| crystal | space group | system | method | result | experiment |
|---|---|---|---|---|---|
| delafossite AgAlO2 | R-3m | +1% biaxial strain in the (0001) plane | PBEsol | volume 11.1 Å^3/atom | unstrained AgAlO2 (P63/mmc): volume = 11.09 Å³/atom (diffraction) |
| intermetallic Mg2CdSc6Hg3 | Cmmm | - | PET-OMat-S (machine-learned potential) | ΔEf -0.29 eV atom⁻¹ | - |